Simulation summary

monoclinic Hf3N8TiZr4 (Cm), neutral V_{Zr} (site 3 of 4), 48 atoms per supercell, pure elements as reference | r²SCAN | formation energy E_f: 2.46 eV
NbW3Mo2C3 (P3m1), neutral C interstitial, 36-atom cell, from the pure elements | GGA-PBEsol | formation energy E_f: 0.69 eV
cubic NbTiZn4 (F-43m), neutral Ti_{Zn}, 24 atoms per supercell, pure elements as reference | PET-MAD-S 1.6 (machine-learned potential) | formation energy E_f: 0.46 eV
hexagonal Ge3OY5 (P63/mcm), La_{Y} (8-fold site), 1/20 substitution | r²SCAN | substitutional energy: 0.62 eV
monoclinic F5Li2Mn (C2/c) | HSE | unit-cell edge length a: 10.00 Å | b lattice parameter: 4.963 Å | unit-cell edge length c: 7.438 Å; vs lab value: a = 10.016, b = 4.948, c = 7.408 Å (on the paper's own axes)
tetragonal AuGe2Zr2 (P4/mbm), (100) slab, 10.2 Å slab | HISS (remark: doubtful: it includes the strain energy of another functional's geometry) | specific surface energy: 1.75 J/m²
orthorhombic FePtRuV (Pmmm) | r2SCAN+rVV10 (remark: doubtful) | electronic density of states near the Fermi level (within about 0.4 eV): 0.743 states/eV per atom | spin polarization around the Fermi energy: -43.53 % | max. atomic spin moment ms: 3.135 μ_B
rhombohedral GaO6ScZn3 (R3m), neutral V_{Zn} (site 3 of 3), 33 atoms per supercell | GGA-PBEsol (remark: doubtful: the moment doesn't fit the electron count, so bands are partly filled on this k-mesh) | calculated widest band gap in the vicinity of the Fermi level: 1.708 eV | calculated gap between the highest occupied and lowest unoccupied levels: 0.000 eV
tetragonal AsTi2 (I4/mmm), (001) slab, 7.0 Å slab | BEEF-vdW | electron work function: 3.38 eV
triclinic AlCu5Pt4 (P-1), (100) slab, 8.4 Å slab | HSEsol | electron work function: 4.87 eV
orthorhombic Ag3Au (Pmmn) | r²SCAN | calculated energy band gap: 0.00 eV
CrFeSi (F-43m), In substituting for Si, 1 in 16 | OFR2 | calculated gap between the highest occupied and lowest unoccupied levels: 0.000 eV
orthorhombic Cu2O3Sr (Pmmn) | PBEsol+DMFT | largest paramagnetic-state d-shell local moment at long times: 0.791 μ_B | largest instantaneous d-electron local moment: 0.919 μ_B
monoclinic Al6AsP4Sb (Pm), neutral V_{P} (site 2 of 4), 48 atoms per supercell | r²SCAN | calculated widest band gap in the vicinity of the Fermi level: 0.428 eV | calculated gap between the highest occupied and lowest unoccupied levels: 0.428 eV
orthorhombic AsIrTe (Pca21) | MACE-MPA-0+D3(BJ) (machine-learned potential) | lowest ω_opt(Γ) (< 0 if imaginary): 93.22 cm-1
Fe9Se2S6 (I4/mmm) | GGA-PBEsol | magnetic moment: 0.49 μB per atom